Simulation summary

We ran r2SCAN on MgAl2C2 in P6_3/mmc and found that its volume is 12.2 Å³ per atom. In the lab, MgAl2C2 (P-3m1) shows a volume of 11.49 Å³/atom (298 K, diffraction).